The (11-20) surface of HgCdSeTe (R3m) (6.8 Å film) was studied in DFT-PBE, where its calculated Eg^dir equals 1.079 eV.
Within PBE0@PBE, a nanosheet of In2TeSe (#160) (1 monolayer) is found to have a calculated Eg^dir of 2.487 eV.
The (11-20) surface of In2AsSb (R3m) (8.9 Å film) was studied in DFT-PBEsol, where its calculated Eg^dir equals 0.769 eV. Measurements on InAs0.50Sb0.50 (alloy, zinc blende, F-43m) find a band gap of 0.11 eV (film, 5 K, magneto-infrared transmission).
The (001) surface of ScInN2 (I41/amd) (6.8 Å film) was studied in optB86b-vdW (remark: doubtful: the gap is so narrow that the bands may be crossed or inverted), where its calculated Eg^dir equals 0.694 eV.
Within DFT-PBEsol, the (010) face of AlBN2 (#8) (slab thickness = 5.3 Å) is found to have a calculated Eg^dir of 1.974 eV.
Within HSE06@PBE, AlN (#216) is found to have a calculated Eg^dir of 5.507 eV. In the lab, AlN (F-43m) shows a smallest direct gap of 5.93 eV (film, spectroscopic ellipsometry).
The (100) face of Ga2Al3As5 (#119) (slab thickness = 6.1 Å) was studied in DFT-PBE, where its calculated Eg^dir equals 0.687 eV.
Within HSE06@PBE, the (010) face of GaAlS3 (#9) (slab thickness = 6.4 Å) is found to have a calculated Eg^dir of 3.285 eV.
Within DFT-PBEsol, the (11-20) face of Al2PSb (#156) (slab thickness = 10.2 Å) is found to have a calculated Eg^dir of 1.113 eV.
The (110) face of rock salt CaTe (#225) (slab thickness = 4.5 Å) was studied in DFT-HSE06, where its calculated Eg^dir equals 2.988 eV.
Within DFT-PBE, the (001) surface of rock-salt TlBr (Fm-3m) (13.5 Å film) is found to have a calculated Eg^dir of 2.687 eV. Measurements on bulk TlBr (CsCl structure, Pm-3m) find a smallest direct gap of 3.02 eV (4.2 K, X6+ to X6-).
Within DFT-r2SCAN, SiGe (#166) is found to have a calculated Eg^dir of 1.110 eV.
Within WC, the (0001) face of corundum-type In2O3 (#167) (slab thickness = 9.7 Å) is found to have a calculated Eg^dir of 1.447 eV. Experimentally, bulk In2O3 (Ia-3) has a band gap of 2.93 eV (single crystal, photoelectron spectroscopy).
The (010) face of orthorhombic MgSiN2 (slab thickness = 16.2 Å) was studied in LAK, where its calculated Eg^dir equals 3.812 eV. In the lab, MgSiN2 (Pna21) shows a smallest direct gap of 6.35 eV (film, optical transmittance).
A nanosheet of Sb2Te3 (#166) (3-layer stack) was studied in LAK, where its calculated Eg^dir equals 0.202 eV.
Within r2SCAN+rVV10, TiO2-II is found to have a calculated Eg^dir of 3.096 eV. In the lab, TiO2 (anatase, I41/amd) shows a smallest direct gap of 3.5 eV.
Within DFT-PBE, the (110) surface of SnGeO4 (I41md) (9.4 Å film) is found to have a calculated Eg^dir of 1.489 eV.
The (10-10) face of Si-XII (H-terminated 8.9 Å slab) was studied in DFT-HSE06, where its calculated Eg^dir equals 1.779 eV. As measured, bulk Si (phase not stated) has a smallest direct gap of 3.4 eV (4.2 K, at Γ point).
The (001) surface of CaC2 (I4/mmm) (9.5 Å film) was studied in DFT-PBEsol, where its calculated Eg^dir equals 1.561 eV.
The (010) surface of MgHf2O5 (Cmcm) (10.3 Å film) was studied in PW91, where its calculated Eg^dir equals 3.546 eV.
Within HSE06@PBE, the (10-10) face of wurtzite InP (slab thickness = 7.2 Å) is found to have a calculated Eg^dir of 1.833 eV. In experiments on InP (P63mc), the band gap is 1.42 eV (nanostructure, 300 K, photoluminescence).
The (11-20) face of Al3NPAs (#156) (slab thickness = 3.7 Å) was studied in HSEsol, where its calculated Eg^dir equals 2.433 eV.
A nanosheet of Pt4Tl2Bi3I3 (#8) (1 monolayer) was studied in DFT-HSE06, where its calculated Eg^dir equals 1.817 eV.
The (110) surface of Li4BaN2 (I41/amd) (6.8 Å film) was studied in DFT-PBE (remark: doubtful: the gap is so narrow that the bands may be crossed or inverted), where its calculated Eg^dir equals 0.149 eV.